GGA-PBEsol gives silicon(IV) oxide in P2$_1$2$_1$2$_1$, no. 19 a volume of 15 Å³/atom. As measured, it has a volume of 15.57 Å³/atom (diffraction).